First-principles data

Calculations on RuAuBe2 (P4/mmm) with r²SCAN yield a shear modulus G of 74 GPa and a Young's modulus of 195 GPa.

Calculations on a (210)-oriented tetragonal Cu2 La1 Mg4 surface (P42/mnm, no. 136) with r²SCAN yield an E_surf of 0.98 J/m².

With r2SCAN+rVV10, we obtain for hexagonal In2 K1 Sb2 (P63/mmc, no. 194) an enthalpy of formation of -0.32 eV/atom.

Calculations on tetragonal CuC2H4SI (P4/n, no. 85) with r2SCAN+rVV10 yield a bulk modulus of 15 GPa.

Calculations on monoclinic S2 Se1 Zn3 (Cc, no. 9) with r²SCAN yield a net magnetic moment μ of 0.00 μ_B/atom.

With r²SCAN, we obtain for tetragonal Cu1 Sb3 Ti2 (P-4m2, no. 115) a cell volume per atom of 19.8 Å³ per atom. Measurements on it find a volume of 22.18 Å³/atom (diffraction).

With r²SCAN, we obtain for Ga8Si7CO28 (P1) a net magnetic moment μ of 0.00 μ_B/atom.

With r²SCAN, we obtain for triclinic Al2 Ca3 O6 (P1, no. 1) a cell volume per atom of 15.0 Å³ per atom. Experiment gives Al2 Ca3 O6 (Pm-3m) a volume of 13.43 Å³/atom (diffraction).

With r²SCAN, we obtain for the (130) surface of BaErCuS3 (Cmcm) an E_surf of 0.51 J/m².

Calculations on trigonal Ca1 Mg2 P2 (P-3m1, no. 164) with r2SCAN+rVV10 yield a net magnetic moment μ of 0.00 μ_B/atom.

With OFR2, we obtain for trigonal Co2 Fe7 (P-3m1, no. 164) a cell volume per atom of 11.2 Å³ per atom.

With r2SCAN+rVV10, we obtain for the (001) surface of TaNi2TeSe (Pnma) (no spin) an E_surf of 0.20 J/m².

With r²SCAN, we obtain for a (10-10)-oriented 2H-AgGaO2 surface an E_surf of 0.85 J/m².

With r²SCAN, we obtain for a (01-15)-oriented rhombohedral Au31 S16 Tl1 surface (R-3m, no. 166) (remark: perhaps lowered by a distortion) an E_surf of 0.43 J/m².

With r²SCAN, we obtain for a (13-41)-oriented rhombohedral Au4 La3 surface (R-3, no. 148) an E_surf of 0.98 J/m².

Calculations on a (201)-oriented monoclinic C5 N3 Ti16 surface (Cm, no. 8) with the study of adsorption in HSE06 (starting from r2SCAN's structures) (remark: on one of two sides that nearly tie) yield a H adsorption energy (HSE06) of -1.49 eV.